Simulation summary

According to mBEEF, tetragonal AgGaTe₂ in P-4m2, #115 has a mean atomic volume of 30.6 Å3/atom. When AgGaTe2 (I-42d) is measured, the volume is 29.51 Å³/atom (diffraction).